Calculated properties

Formula; Symmetry; observed; Method; Result
TaCuBa2S6; P-3m1; -; r²SCAN; "magnitude of e²qQ/h at the Cu site 2.86 MHz; highest zero-field quadrupole resonance frequency of the Cu nuclei 1.43 MHz; EFG tensor eigenvalue Vzz for Ta -7.53 ×10²¹ V/m²; EFG asymmetry (Ta) 0.04; magnitude of e²qQ/h at the Ta site 577 MHz; highest zero-field quadrupole resonance frequency of the Ta nuclei 124 MHz"
Pt2AcLiGe2; P-3m1; -; r²SCAN; "ωp 5.17 eV; root mean square (RMS) electron velocity on the Fermi surface 6.04 ×10⁵ m/s; electrical resistivity times electron MFP 12.7 ×10⁻¹⁶ Ω m²; min. plasma freq. 2.26 eV; highest plasma frequency ωp in any direction 6.13 eV; figure of merit ρλ along the optimal transport axis 9.48 ×10⁻¹⁶ Ω m²"
ZnB2O4 (zinc metaborate); C2/c; -; r²SCAN; "Pugh ratio (K/G) 1.99; longitudinal sound velocity 7.14 km s⁻¹; shear sound velocity 3.92 km s⁻¹; Debye-averaged speed of sound 4.37 km s⁻¹; ΘD 650 K; minimum lattice thermal conductivity 2.1 W/mK"
SnPtTa6; Pm-3; -; r²SCAN; net spin moment μS from a spin-orbit calculation 0.00 μB per formula unit
Ni4ZnO5; C2/m; -; GW (G0W0@r2SCAN); theoretical band gap 3.34 eV
ReU2Si3; P63/mmc; -; r²SCAN; mean interband ε″ (800–2500 nm) 41
Sr(SH)2·2H2O; C2/m; -; r2SCAN+rVV10; volume 12.8 Å^3/atom
Sc6Ge2AsSe3; C2/m; -; r²SCAN; "occupation n_4s per As atom 1.6; occupied As 4s band centre relative to EF -11.45 eV; occupation n_4p per As atom 4.1; occupied As 4p band centre relative to EF -3.26 eV; occupation n_4p per Se atom 4.8; occupied Se 4p band centre relative to EF -4.56 eV"
InAg2Ba; P63/mmc; -; r²SCAN; ΔHf -0.32 eV atom⁻¹
GaCu2TeS2; Cc; -; r²SCAN; volume 20.7 Å^3/atom
MgCrNi6; P4/mmm; -; r²SCAN; "worst-axis ρ0λ 26.2 ×10⁻¹⁶ Ω m²; transport spin polarization 0.0 %"
Sn4Rh6B; P63/mmc; -; r²SCAN; "ωp 2.60 eV; root mean square (RMS) electron velocity on the Fermi surface 4.46 ×10⁵ m/s; electrical resistivity times electron MFP 34.8 ×10⁻¹⁶ Ω m²; min. plasma freq. 2.02 eV; highest plasma frequency ωp in any direction 3.47 eV; figure of merit ρλ along the optimal transport axis 22.2 ×10⁻¹⁶ Ω m²"
wurtzite BeO; P63mc; -; r²SCAN; "magnitude of e²qQ/h at the O site 0.071 MHz; highest zero-field quadrupole resonance frequency of the O nuclei 0.021 MHz"
Al2ZnTi6; C2/m; -; r²SCAN; worst-axis ρ0λ 61.6 ×10⁻¹⁶ Ω m²
IrSb3 (iridium triantimonide); Im-3; -; r2SCAN shifted to the HSE06 gap; "zero-frequency electronic refractive index 4.19; electronic part of the relative permittivity (εel) 17.5; refractive index at 589 nm 5.36; threshold energy for direct absorption of 1 per micrometer 0.78 eV; theoretical absorption onset energy minus bandgap 0.10 eV; threshold energy for direct absorption of 10 per micrometer 1.92 eV"
Ag2EuTe2; P-3m1; -; r2SCAN+rVV10 shifted to the HSE06 gap; "zero-frequency electronic refractive index 2.85; electronic part of the relative permittivity (εel) 8.14; refractive index at 589 nm 3.37; double refraction at long wavelengths 0.048; optical birefringence at 589 nm 0.307; threshold energy for direct absorption of 1 per micrometer 1.41 eV"
ScCuNa2F7; Pnma; volume 13.31 Å³/atom (diffraction); r2SCAN+U; volume 12.5 Å^3/atom
ZrNp3Rb2O12; R-3m; -; r2SCAN+U; maximum local spin magnetic moment μ_spin within a sphere 1.03 μ_B
PdCuAl3; P3m1; -; r²SCAN; theoretical band gap 0.00 eV
VTiSe3; R-3; -; r²SCAN; "conduction-band effective mass parallel to the ab plane 2.6 m_0; effective mass of electrons along the crystallographic c axis 2.0 m_0"
ZnCo2La; R-3m; -; r²SCAN; "ωp 3.15 eV; root mean square (RMS) electron velocity on the Fermi surface 3.57 ×10⁵ m/s; electrical resistivity times electron MFP 19.2 ×10⁻¹⁶ Ω m²; min. plasma freq. 2.88 eV; highest plasma frequency ωp in any direction 3.27 eV; figure of merit ρλ along the optimal transport axis 18.7 ×10⁻¹⁶ Ω m²"
PaBa2LiS5; Cmc21; -; r2SCAN+rVV10; "EFG tensor eigenvalue Vzz for Li 0.156 ×10²¹ V/m²; EFG asymmetry (Li) 0.70; magnitude of e²qQ/h at the Li site 0.151 MHz; highest zero-field quadrupole resonance frequency of the Li nuclei 0.081 MHz; EFG tensor eigenvalue Vzz for Pa 31.0 ×10²¹ V/m²; EFG asymmetry (Pa) 0.57"
Mn5SnP6O24; P1; -; r2SCAN+U; "stiffness coefficient c45 0.6 GPa; stiffness coefficient c46 0.3 GPa; stiffness coefficient c56 -8.6 GPa"
NbTa10; C2/m; -; r²SCAN; "occupation n_5d per Ta atom 4.0; occupied Ta 5d band centre relative to EF -1.71 eV; occupation n_4d per Nb atom 4.4; occupied Nb 4d band centre relative to EF -1.67 eV"
Pa2AsON; P3m1; -; HSE; highest Pa on-site moment magnitude within atom-centered spheres 0.34 μ_B
LiIrF5; C2/c; -; r2SCAN shifted to the HSE06 gap; "n(589 nm) at 3° from the a axis 1.74; refractive index for 589 nm light polarised parallel to the b-axis 1.74; refractive index (589 nm, nearly ⊥ ab plane) 1.77"
In3Pt2Ti3; P-62m; -; r²SCAN; ΔHf -0.64 eV atom⁻¹
Cr2MoC; Cmcm; -; r²SCAN; "ωp 3.80 eV; root mean square (RMS) electron velocity on the Fermi surface 2.96 ×10⁵ m/s; electrical resistivity times electron MFP 11.0 ×10⁻¹⁶ Ω m²; min. plasma freq. 2.58 eV; highest plasma frequency ωp in any direction 4.62 eV; figure of merit ρλ along the optimal transport axis 8.17 ×10⁻¹⁶ Ω m²"
SnCu2Te3; Imm2; -; r2SCAN+rVV10; "Cu 3d PDOS at EF (states/eV/Cu atom) 0.049; Sn 5s PDOS at EF (states/eV/Sn atom) 0.025; Sn 5p PDOS at EF (states/eV/Sn atom) 0.014; Te 5s PDOS at EF (states/eV/Te atom) 0.003; Te 5p PDOS at EF (states/eV/Te atom) 0.081"
ThSrNa2Se4; P2/m; -; r2SCAN+rVV10 shifted to the HSE06 gap; "theoretical absorption onset energy minus bandgap 0.73 eV; threshold energy for direct absorption of 10 per micrometer 3.64 eV; direct absorption coefficient at 589 nm 0.00 per μm; limiting efficiency of a 0.5-micrometre-thick solar cell based on the direct absorption spectrum 2.7 %"
GaZn4; C2/m; -; r²SCAN; ΔHf 0.05 eV atom⁻¹
PdZnTl2F6; P4/mmm; -; r²SCAN; "energy above the ground-state hull 8 meV per atom; cohesion energy 3.51 eV atom⁻¹; density ρ 7.69 g/cm^3; formation energy with SOC -1.965 eV atom⁻¹"